Simulation summary

In2Se (space group P-3m1, trigonal), keeping the In2Te lattice
functional: DFT (PBEsol)
frequency of the lowest Γ-point optical mode (negative values denote imaginary frequencies): 66.09 1/cm

CsYMgSe3 (space group Cmcm, orthorhombic)
functional: vdW-DF3-opt2
electron effective mass: 0.56 m₀

La2Rh3Al (space group R-3m, rhombohedral)
functional: DFT (r2SCAN)
out-of-plane (c-axis) ρλ product: 17.71 10⁻¹⁶ Ω m²

LaScS3 (space group Cmcm), on the lattice of LaYS3
functional: DFT (r2SCAN)
mean nearest-neighbour distance: 2.701 Å
mean distance d_avg of the 6 nearest atoms from the Sc site: 2.666 Å

VZn3 (space group P63/mmc, hexagonal)
functional: TPSS
average volume per atom: 14 Å^3/atom
observed: VZn3 (Pm-3m): volume 14.24 Å³/atom (diffraction)

InGa3As2SbP (space group Pm)
functional: DFT (r2SCAN)
cell parameter a: 7.164 Å
b lattice parameter: 4.129 Å
cell parameter along the c axis: 7.185 Å
crystal density: 5.193 g/cm3
mean nearest-neighbour distance: 2.468 Å
β (conventional cell): 109.5 °

AgBC4N4 (space group P-43m, cubic)
functional: DFT (r2SCAN)
frequency of the lowest Γ-point optical mode (negative values denote imaginary frequencies): 38.29 1/cm
ε_∞ (isotropic average): 2.436
direction-averaged n(0): 1.561
birefringence n_∥ − n_⊥ relative to the optic axis: 0.000

Ca2MgN6C6O6 (space group R-3, rhombohedral)
functional: MACE-MPA-0 (machine-learned potential)
frequency of the lowest Γ-point optical mode (negative values denote imaginary frequencies): 99.53 1/cm